Calculated properties

Formula  Space group  System  Functional  V/N [Å3/atom]  measured
hexagonal-diamond germanium  P63/mmc, hexagonal  initially hexagonal diamond  PET-MAD-S 1.6 (machine-learned potential)  23.0  Ge (Fd-3m): volume 22.63 Å³/atom (298 K, diffraction)
ordered GaP0.4As0.6  R3m, rhombohedral  under biaxial strain of -1.5% in the (0001) plane  DFT (PBE)  22.2  -
Sr2HfTiO6  P4/mmm  +4.5% biaxial strain in the (110) plane  PET-OMAD-S (machine-learned potential)  13.7  -
C36 TiCo2  P63/mmc  -  SevenNet-l3i5 (machine-learned potential)  12.3  TiCo2 (Fd-3m): volume 12.55 Å³/atom (diffraction)
ordered KTa0.5Nb0.5O3  Amm2, orthorhombic  under biaxial strain of +1.5% in the (001) plane  PET-MAD-S 1.6 (machine-learned potential)  13.1  -
ordered Ge0.25Si0.75  P3m1, trigonal  -  GFN1-xTB (tight binding)  22.6  -
Ti2GeO6  C222  -1.2% uniaxial strain along [100]  DFT (PBEsol)  18.7  -
Ge2Si  P3m1, trigonal  uniaxial strain ∥ [11-20]: -1%  PET-OMAD-S (machine-learned potential)  21.6  -
Pb3MgO4  P4/mmm, tetragonal  -  r2SCAN meta-GGA  17.7  -
ordered MoS1.25Se0.25Te0.5  P3m1, trigonal  at 2 GPa  PBE+D3(BJ)  18.4  -
HfSn3Te8  R-3m  -  WC  31.5  -
RhCo  R-3m, rhombohedral  -  PET-OMat-S (machine-learned potential)  12.7  -
Ti2CN  R-3m, rhombohedral  uniaxial strain ∥ [1-100]: +3%  DFT (PBE)  10.1  -
cubic perovskite cesium cadmium chloride  -  under biaxial strain of -1.5% in the (001) plane  DFT (PBEsol)  27.8  unstrained CsCdCl3 (Pm-3m): volume 28.12 Å³/atom (diffraction)
PdNi3Si4  Pm, monoclinic  uniaxial strain ∥ [100]: +1%  PET-OMat-S (machine-learned potential)  12.9  -
Al3P2As  P3m1, trigonal  uniaxial strain ∥ [1-100]: +1.5%  PET-OMAD-S (machine-learned potential)  21.4  -